Computed values

compound & space group & case & method & volume per atom [Å³ per atom] & observed \\
\hline
PdPtCd₄Zn₂ & Pmm2 & superlattice with 1/1 periodicity & PBE & 17.9 & - \\
TiSnSe₄ & I4̄ & superlattice with 1/1 periodicity & PW91 & 31.7 & - \\
ordered GeSSe₀.₇₅Te₀.₂₅ & P3m1 & - & LDA & 20.5 & - \\
ordered Hf₀.₅Zr₀.₅Co₂ & F4̄3m & superlattice with 1/1 periodicity & PBEsol & 13.1 & - \\
PbGeSn2S2Se2 & P4/mmm & 1 + 1 superlattice & PET-OMat-S (machine-learned potential) & 25.9 & - \\
Tl₂TeCl₆ & Fm3̄m & - & LDA & 25.4 & volume = 28.68 Å³/atom (diffraction) \\
ordered In₀.₂₅Ga₀.₂₅Al₀.₅N & P3m1 & superlattice with 1/1 periodicity & PBEsol & 11.9 & - \\
CsSnClBr₂ & P4/mmm & - & PBE & 39.3 & - \\
zinc-blende Si₀.₅Ge₀.₅ & - & superlattice with 1/1 periodicity & PET-OMat-S (machine-learned potential) & 22.0 & - \\
Al2AsP & P3m1 & 4 + 4 superlattice & PBEsol & 21.7 & - \\
ordered Ta₀.₅Nb₀.₅C & P3̄m1 & - & PBE & 11.3 & - \\
fcc Pd & - & - & PBEsol & 14.6 & volume = 14.71 Å³/atom (diffraction) \\
SnSi₂ & I4₁/amd & - & PBEsol & 24.4 & - \\
PdNiTe₂Se₂ & P2/m & superlattice with 1/1 periodicity & PET-OMat-S (machine-learned potential) & 22.1 & - \\
PdPt & P4/mmm & superlattice with 3/3 periodicity & PBEsol & 14.8 & - \\
PdCo₂Pt & C2/m & - & PBEsol & 12.9 & - \\
TiCo₂Al & P4/mmm & - & PBE & 12.4 & - \\
ordered Rb₀.₅Na₀.₅HO & Pm & - & PBEsol & 15.7 & - \\
ordered NiSe₀.₅S₀.₅ & P6̄m2 & superlattice with 3/3 periodicity & PBE & 14.5 & - \\
ordered Ba₀.₅Sr₀.₅HfO₃ & P4/mmm & - & SevenNet-l3i5 (machine-learned potential) & 14.5 & - \\
HfScV₂Al₄Sb₄ & C222 & superlattice with 2/2 periodicity & MACE-MPA-0 (machine-learned potential) & 19.4 & - \\
Nb2Mo3W3 & R-3m & 1 + 1 superlattice & LDA & 15.7 & - \\
ordered YTa₀.₅Nb₀.₅O₄ & P1̄ & superlattice with 2/2 periodicity & MACE-MPA-0 (machine-learned potential) & 12.7 & - \\
Cs₂WBr₃Cl₃ & R3m & superlattice with 1/1 periodicity & MACE-MPA-0 (machine-learned potential) & 36.3 & - \\